Task: estimate the r²SCAN result for trigonal Ga2Ti6C (space group P-3m1).
Answer: middle principal plasma frequency normalised by the highest 0.70, fraction of incident solar radiation absorbed by a flat surface 46 %, daylight transmittance at a film thickness of 10 nm 28 %, −ε_1/ε_2 at 633 nm 0.00, reflectivity R(λ = 633 nm) 52 % and 633 nm reflectivity contrast between light polarizations 7 points

Task: estimate the HSE06 result for DyNbO4 (space group I41/a) (remark: 4f levels left out).
Answer: computed direct band gap 5.74 eV and computed band gap in the presence of spin-orbit coupling 5.58 eV
Experimentally, DyNbO4 (monoclinic fergusonite, C2/c) has a band gap of 4.9 eV (powder, 300 K, diffuse reflectance).